## titanium niobium selenide TiNbSe4 (P2/m), (001) biaxial strain, ε = -2%
rVV10 results
mean atomic volume: 22.0 Å3/atom

## Pb3O4 (Pbam), +3% uniaxial strain along [010]
r²SCAN+rVV10 results
mean atomic volume: 16.8 Å3/atom
experiment: unstrained Pb3O4 (P42/mbc): volume 18.20 Å³/atom (293 K, diffraction)

## rubidium dibromoiodide (R-3m)
MS1 results
mean atomic volume: 40.7 Å3/atom

## ordered Ba5Sb0.5P3.5 (C2)
PET-OMAD-S (machine-learned potential) results
mean atomic volume: 32.6 Å3/atom

## GaBAsSb (Cc)
DFT-HSE06 results
mean atomic volume: 20.1 Å3/atom

## gallium aluminum antimonide Ga2AlSb3 (I-4m2), +3.6% [100] uniaxial strain
DFT-r2SCAN results
mean atomic volume: 29.6 Å3/atom

## K2ThSb2 (P-3m1)
PET-OMat-S (machine-learned potential) results
mean atomic volume: 38.9 Å3/atom

## silver bismuth gallium oxide Ag2BiGaO4 (P-3m1)
DFT-r2SCAN results
mean atomic volume: 14.7 Å3/atom

## intermetallic MgZrZnSn (Pmmm)
DFT-PBEsol results
mean atomic volume: 19.1 Å3/atom

## intermetallic Mg2In (Immm)
DFT-r2SCAN results
mean atomic volume: 22.6 Å3/atom

## strontium cadmium oxide Sr2CdO3 (I4/mmm)
DFT-PBEsol results
mean atomic volume: 15.5 Å3/atom

## ordered Ba0.25Ca0.75Te (P4/mmm), under an applied pressure of 2 GPa
DFT-HSE06 results
mean atomic volume: 33.9 Å3/atom